Calculated properties

According to r2SCAN meta-GGA, the (211) facet of barium nickel trioxide (Pn-3) (spin-paired calculation) (remark: may be polar) has a γ$_{surf}$ of 0.71 J m-2.

As measured, Ca2N (R-3m) has a plasma energy of 2.78 eV (Drude-Lorentz fit to reflectivity). At the DFT (PBEsol) level, Ca2N (R-3m) shows an intrinsic (phonon-limited) resistivity along the easy transport direction at 300 K of 7.61 μΩ cm, a ratio of the largest to the smallest principal resistivity of 15.94, a phonon-limited electrical resistivity at 77 K from the Ziman formula of 1.01 μΩ cm, a temperature coefficient of resistivity (TCR) due to electron-phonon scattering at 300 K of 0.409 % per K, a τ$_{Drude}$(300 K) of 61.1 fs and a PBEsol plasma energy of 2.69 eV.

At the r2SCAN+rVV10 level, tetragonal CuIn$_5$Se$_8$ (P$\bar{4}$2m) shows a density ρ of 5.48 g/cm^3, an energy above the lowest-energy combination of other phases of 1 meV per atom and an energy of cohesion of 3.42 eV/atom.

At the r2SCAN+rVV10, quasi-harmonic to first order level, rhombohedral Ag$_2$Sc$_3$AsTe$_4$ (R$\bar{3}$m) shows a thermodynamic Gruneisen parameter γ$_{th}$ at T = 300 K from the r2SCAN meta-GGA of 2.08.

According to r2SCAN+U, triclinic WMoO$_6$ (P$\bar{1}$) has a density ρ of 5.86 g/cm^3 and an energy above the lowest-energy combination of other phases of 6 meV per atom.

In experiments on InN (P63mc), the thermal conductivity is 1.2 W/(cm K). In experiments on InN (wurtzite, P63mc), the thermal conductivity is 1 W/(cm K), or 100 W/(m K) (300 K). According to Boltzmann equation in PET-MAD, on a structure that the potential relaxed and DFT didn't, orthorhombic InN (Pbam) (temperature: 300) (remark: without scattering by electrons) has an average κ$_L$ at 300 K (MLIP, BTE) of 55.50 W m⁻¹ K⁻¹, a highest principal lattice thermal conductivity at 300 K from the Peierls–Boltzmann equation with a machine-learned force field of 68.85 W m⁻¹ K⁻¹, a phonon thermal conductivity κ$_{ph}$ in the direction where it is lowest, from the Boltzmann equation with an ML potential at 300 K of 44.69 W m⁻¹ K⁻¹, a max-to-min anisotropy ratio of the phonon thermal conductivity at 300 K from BTE calculations with a machine-learned force field of 1.54, an isotopically pure mean κ$_L$ at 300 K (MLIP, BTE) of 55.79 W m⁻¹ K⁻¹ and a κ$_L$ along a at 300 K (MLIP, BTE) of 44.69 W m⁻¹ K⁻¹.

According to r2SCAN meta-GGA, the (01$\bar{1}$1) facet of trigonal Ca$_9$Sn$_3$N$_2$ (P$\bar{3}$m1) has a workfunction of 3.01 eV.

According to r2SCAN meta-GGA, triclinic K$_2$GeH$_2$ (P$\bar{1}$) has a mean atomic volume of 29.9 Å^3/atom.

At the linear response in r2SCAN level, orthorhombic ScRh$_3$Ga$_2$ (Cmmm) shows an electron-phonon coupling constant λ of 0.29.

Experiment gives Fe2O3 (α, corundum, R-3c) an ordered moment of 5 μB (for Fe, approximate, neutron diffraction). Experiment gives Fe2O3 (γ) a saturation magnetisation of 0.503 T. At the r2SCAN+U level, monoclinic Fe$_2$O$_3$ (C2/m) shows a largest atomic magnetic moment of 3.81 μ_B, a spontaneous magnetization of 0.00 T and an E(lowest non-FM order) − E(FM) of -249.8 meV per magnetic atom.

According to r2SCAN+U, the (001) facet of orthorhombic KNi$_2$CoO$_6$ (Cmcm) (no spin) has a γ$_{surf}$ of 0.43 J m-2.

At the r2SCAN meta-GGA level, cubic KGa$_2$F$_6$ (Fm$\bar{3}$m) shows a bulk modulus B of 93 GPa.

At the r2SCAN+U level, tetragonal Cu$_9$Cd$_3$O$_{16}$ (P$\bar{4}$) shows a density ρ of 6.65 g/cm^3 and an energy above the lowest-energy combination of other phases of 53 meV per atom.

At the r2SCAN+rVV10 level, Lu2ZrS5 (Pnma) shows a density ρ of 6.41 g/cm^3, an energy above the lowest-energy combination of other phases of 19 meV per atom and an energy of cohesion of 5.93 eV/atom.

At the HSE06 with spin-orbit coupling level, Ge2AsTe2 (R3m) shows a HSE06 band gap including spin-orbit coupling of 0.21 eV, a spin splitting at the top of the valence band with the HSE06 hybrid functional of 230 meV, a linear spin-splitting coefficient at the valence band maximum (HSE06) of 2.16 eV Å, a Rashba character of the spin texture around the valence band maximum in HSE06 of 100 %, a fraction of the valence-band-edge spin texture along a single axis (HSE06) of 50 % and a HSE06 overall share of valence-band-edge spins along a single axis of 50 %.

According to Boltzmann equation in r2SCAN+rVV10, Tl2SnTeS2 (Pnma) (temperature: 300) has a mean relative phonon linewidth at 300 K (BTE, r2SCAN) of 8.13 %.

According to phonons alone in PBEsol, at 300 K, MnP-type NiSi has an electron mean free path at 300 K of 15.3 nm.

According to DD-RSH-CAM with spin-orbit coupling, hexagonal BaSr$_3$Sc$_2$Ga$_2$O$_{10}$ (P$\bar{6}$2c) has a calculated E$_g$ of 5.65 eV.

At the r2SCAN+rVV10 level, rhombohedral KAl$_3$SnP$_4$ (R3m) shows an E$_{form}$ of -0.61 eV/atom.

As measured, GdBiFe2O6 (alloy, Pnma) has a band gap of 1.8 eV (UV-vis absorption). According to HSE06 hybrid DFT, rhombohedral GdBiFe$_2$O$_6$ (R3) has a calculated E$_g$ of 3.13 eV.

At the r2SCAN+rVV10 level, orthorhombic Rb$_3$KTe$_4$ (Pbam) shows a magnetic moment of 0.00 μ_B/atom.

According to r2SCAN+D4, hexagonal MoC$_2$ (P6$_3$/mmc) has a magnetic moment of 0.00 μ_B/atom.

According to r2SCAN+U, Li7V2O6F3 (C2/m) has a mean atomic volume of 8.4 Å^3/atom.

According to r2SCAN+DMFT at 600 K with a fixed double counting, paramagnetic, with an assumed rate for phonons, tetragonal Sm$_2$MnN$_2$ (I4/mmm) (double counting: fixed, bands: r2scan, kelvin: 600) has an electrical resistivity ρ of the paramagnetic phase at 600 K from DMFT of 190 μΩ cm and a S(600 K) from paramagnetic DMFT of 2 μV K⁻¹.

According to the Boltzmann equation for a metal (r2SCAN, scaled by Ziman's formula, with PBEsol's spin-orbit correction), Mg4Ta3Au5 (P4/mmm) (spin-orbit: if heavy) has a ρ$_{ph}$(77 K) from Ziman's formula (r2SCAN, with any SOC correction) of 4.88 μΩ cm.

At the DD-RSH-CAM with spin-orbit coupling level, rhombohedral MgAl$_3$ZrN$_5$ (R3m) shows a calculated DD-RSH-CAM E$_g$(min. direct) − E$_g$(fundamental) of 0.70 eV.

According to TASK, hexagonal ScAlCO (P6$_3$mc) has a calculated offset of the lowest direct gap above the band gap from the TASK meta-GGA of 1.27 eV.

At the r2SCAN+rVV10 level, Pr2O2S (P-3m1) (temperature: 300) shows a lattice thermal conductivity along the c axis at 300 K (BTE, r2SCAN) of 12.25 W m⁻¹ K⁻¹.

At the r2SCAN meta-GGA level, the (01$\bar{1}$1) facet of trigonal TiMo$_2$ (P$\bar{3}$m1) shows a γ$_{surf}$ of 2.58 J m-2.

According to strained cells' stresses (r2SCAN+rVV10), monoclinic Cd$_2$SbAs (P2$_1$/c) (temperature: 600, carriers: holes, doping: 19) has a P-wave modulus (AMSET input) of 85 GPa.

At the HSE06 hybrid DFT level, Li3GeSb3Te7 (R3m) shows a calculated E$_g$ of 1.08 eV.

At the r2SCAN meta-GGA level, the (11$\bar{1}$) facet of monoclinic Zn$_2$I$_5$Cl (C2/c) (remark: perhaps lowered by a distortion) shows a γ$_{surf}$ of 0.10 J m-2.